[rVV10] trigonal RuSF [P3m1]: volume = 15.8 Å³/atom
[r²SCAN] MgLa2Y [P4mm], -1.6% biaxial strain in the (001) plane: density of states within about 0.2 eV of the Fermi level = 1.244 states/eV per atom, mean Fermi velocity = 2.942 10⁵ m/s, energy relative to the unstrained cell = 1.241 meV/atom, mean in-plane stress, positive in tension = -0.367 GPa
[r²SCAN] orthorhombic V5Si [Cmmm], at 3 GPa: longest distance from V to its first shell of neighbours = 3.105 Å, change in volume = -1.444 %
[MACE-MPA-0 (machine-learned potential)] TiAu2 [I4/mmm], +2.4% uniaxial strain along [100]: volume = 17.3 Å³/atom [measured: unstrained TiAu2 (I4/mmm): volume 16.74 Å³/atom (diffraction)]
[LDA] rhombohedral Ga3PO7 [R3m]: formation energy = -2.25 eV/atom
[r²SCAN] triclinic Na2LiInBr2Cl4 [P1], +1.6% uniaxial strain along [100], other dimensions held: energy relative to the unstrained cell = 0.769 meV/atom, uniaxial stress, positive in tension = 0.573 GPa
[r²SCAN] trigonal YTiZr [P3m1] (remark: without LO-TO splitting): highest zone-center phonon = 208 cm-1
[HSE12s] Ga4BP4Sb [R3m], at 3 GPa: calculated band gap = 0.00 eV
[GGA-PBEsol] orthorhombic ordered Sc0.5In0.5N [Pmmn], -1% uniaxial strain along [001]: lowest optical phonon at the zone centre (negative if imaginary) = 116.1 cm⁻¹, mean lattice thermal conductivity at 300 K = 12.14 W/(m K), mean lattice thermal conductivity at 300 K with a single isotope of each element = 12.14 W/(m K)
[HSE06+D3(BJ)] La2GaSbTe6 [Cm]: electron effective mass = 0.43 m_e
[r²SCAN] hexagonal V2ZnN [P63/mmc]: resistivity at 300 K = 37.6 μΩ cm
[GGA-PBEsol] hexagonal LaCuPb [P63mc]: lowest optical phonon at the zone centre (negative if imaginary) = 74.30 cm⁻¹
[HSE] trigonal Ti2N [P-3m1], +1.2% shear strain between [11-20] and [1-100]: lowest optical phonon at the zone centre (negative if imaginary) = 202.4 cm⁻¹
[GGA-PBEsol] rhombohedral Na4BaSb2 [R-3m]: bulk modulus = 24 GPa
[PET-OMAD-S (machine-learned potential)] tetragonal La2Zn2PSbO2 [P4mm], -1.5% uniaxial strain along [100]: volume = 18.9 Å³/atom
[HSE] tetragonal Ti3Ni [P4/mmm]: formation energy = -0.15 eV/atom